Computed values

* InScZnO₄ in R3m, external pressure of 12 GPa: LDA volume per atom 11.5 Å3/atom
* Al₄P₂AsSb in P-42m, uniaxially strained by -2.4% along [110]: PBE mean transverse normal strain 0.583 %
* InBSb₂ in P3m1, external pressure of 4.5 GPa: r2SCAN+SOC average DOS within approximately ±0.2 eV of the Fermi level 0.208 states/eV per atom, mean Fermi velocity ⟨v_F⟩ 5.069 10⁵ m/s
* TlGeI₃ in P2₁/m: LDA calculated direct gap E_g,dir 1.962 eV
* sulvanite-type copper tantalum sulfide: PET-MAD-S 1.6 (machine-learned potential) formation energy from the elements -0.75 eV atom⁻¹
* ScCa₂BiO₆ in P4/mmm: PBEsol (remark: doubtful: the gap is so narrow that the bands may be inverted) reciprocal of the direction-averaged inverse hole effective mass 0.765 m₀
* germanium monosulfide, free-standing 2D crystal, ε_yy = +2.4%, other strain components zero, y in-plane and ⊥ shortest lattice vector: PBEsol conduction band minimum below the vacuum level 3.40 eV
* Nb2S5 in P2/m: LDA (remark: doubtful: it includes the strain energy of another functional's geometry) structural energy difference relative to the C2/m form -31.99 meV/atom
* monoclinic HfO2 in P21/c: revPBE volume per atom 11.9 Å3/atom; vs experiment: volume 11.53 Å³/atom (diffraction)
* zinc-blende gallium arsenide: LDA bulk modulus K 73 GPa; vs experiment: bulk modulus 75.5 GPa (300 K, adiabatic)
* zirconium disulfide, free-standing 2D crystal: HSE06@PBE calculated direct gap E_g,dir 2.895 eV
* LaSiGeTaO8 in I-4m2, +1.5% biaxial strain in the (100) plane: PBE (remark: doubtful) m_e* 2.20 m₀
* ZrNbN₂ in P-3m1: r2SCAN average DOS within approximately ±0.4 eV of the Fermi level 0.402 states/eV per atom
* ordered InP₀.₅Sb₀.₅ in P4/mmm: SevenNet-0 (machine-learned potential) (remark: without LO-TO splitting) highest phonon wavenumber at q = 0 (without LO–TO splitting) 151 cm-1
* Sr₂HfRuO₆ in C2/m, +4.5% (001) biaxial strain, out-of-plane dimension fixed: r2SCAN average DOS within approximately ±0.2 eV of the Fermi level 0.198 states/eV per atom, spin polarisation in the vicinity of the Fermi level -100 %, maximum site-projected spin moment 1.495 Bohr magnetons, elastic strain energy 55.59 meV/atom, average in-plane stress (tensile positive) 14.38 GPa
* InAl₂N₃ in P3m1: PBE lowest Γ-point phonon frequency excluding acoustic modes (imaginary reported as negative) 107.5 cm-1
* Sc₂Ge₂Se₂S₃ in P3m1, +1% biaxial strain parallel to (0001): LDA volume per atom 20.7 Å3/atom
* Sc2InAlO6 in R3: r2SCAN formation energy from the elements -3.19 eV atom⁻¹
* PtCuAl₄ in Cmmm: PBE average DOS within approximately ±0.2 eV of the Fermi level 0.333 states/eV per atom
* WMo₃Se₃Te₅ in Pm: PBE average DOS within approximately ±0.4 eV of the Fermi level 0.312 states/eV per atom
* ordered AlSe₀.₂₅S₀.₇₅ in P3m1: PBEsol+D3(BJ) (remark: doubtful: it includes the strain energy of another functional's geometry) formation energy from the elements -0.83 eV atom⁻¹
* zinc indium selenide in Ama2: PBEsol m_e* 0.09 m₀
* Mo₃WS₅Se₃ in P3m1, +0.8% biaxial strain parallel to (0001): HSE06@PBE calculated band gap 1.03 eV
* GaAlPBi in P1: PBE formation energy from the elements -0.12 eV atom⁻¹
* ordered MoS₁.₂₅Se₀.₇₅ in P3m1, +2.4% biaxial strain parallel to (0001): PBE+D3(BJ) calculated band gap 0.23 eV
* Ca₂Fe₂OS₂F₂ in I4/mmm: rSCAN (remark: doubtful: it includes the strain energy of another functional's geometry) formation energy from the elements -2.32 eV atom⁻¹
* Te₂SO₉ in Cmmm, external pressure of 4 GPa: PBEsol calculated band gap 0.00 eV
* Hg₂ZnTe₃ in C2, +2% biaxial strain parallel to (001): RPBE+D3 reciprocal of the direction-averaged inverse hole effective mass 0.531 m₀, elastic strain energy 3.013 meV/atom, average in-plane stress (tensile positive) 0.778 GPa
* Co₃Fe in Pm-3m: LDA total magnetic moment per atom 1.77 μ_B/atom
* Ge3HfO8 in Immm, +1.5% uniaxial strain along [010], other dimensions held: GLLB-SC reciprocal of the direction-averaged inverse hole effective mass 1.514 m₀
* AgCu2I3 in I-4m2: RPBE+D3(BJ) calculated direct gap E_g,dir 1.152 eV
* AuCuSn₈ in C222, uniaxially strained by +0.8% along [010]: vdW-DF-cx volume per atom 25.1 Å3/atom